Calculated properties

Crystal  Space group  Case  measured  Method  V/N [Å3/atom]
Nb2CSi  Pmmn  at 6 GPa  -  PET-MAD-S 1.6 (machine-learned potential)  13.6
Al3NiPtMo  Amm2  -2.4% uniaxial strain along [100]  -  r2SCAN meta-GGA  13.7
bcc K  -  -  volume 75.62 Å³/atom (diffraction)  optB88-vdW  72.3
PdFe  R-3m  -  -  MACE-MPA-0 (machine-learned potential)  14.1
Sr3ZrTi2O9  P4/mmm  -  -  r2SCAN meta-GGA  12.8
ScInCu2O4  P2/m  -  -  DFT (PBE)  13.8
β-tridymite SiO2  P6_3/mmc  +0.8% biaxial strain in the (10-10) plane  unstrained SiO2 (P63/mmc): volume 15.23 Å³/atom (diffraction)  r2SCAN meta-GGA  17.0
Pb3ZrTi2O9  P-3m1  -  -  MACE-MPA-0 (machine-learned potential)  13.5
BeLiP  P4/nmm  +0.5% biaxial strain in the (001) plane  unstrained BeLiP (P4/nmm): volume 13.15 Å³/atom (diffraction)  DFT-LDA  12.5
B2 ZnAu  -  at 12 GPa  ZnAu (Pm-3m) at ambient pressure: volume 16.23 Å³/atom (diffraction)  DFT (PBE)  14.9
InS  R3m  -  InS (Pnnm): volume 23.29 Å³/atom (diffraction)  PET-MAD-S 1.6+D3(BJ) (machine-learned potential)  26.2
wurtzite BeO  P63mc  -1% biaxial strain in the (0001) plane  unstrained BeO (P63mc): volume 6.90 Å³/atom (diffraction)  DFT (PBE)  6.9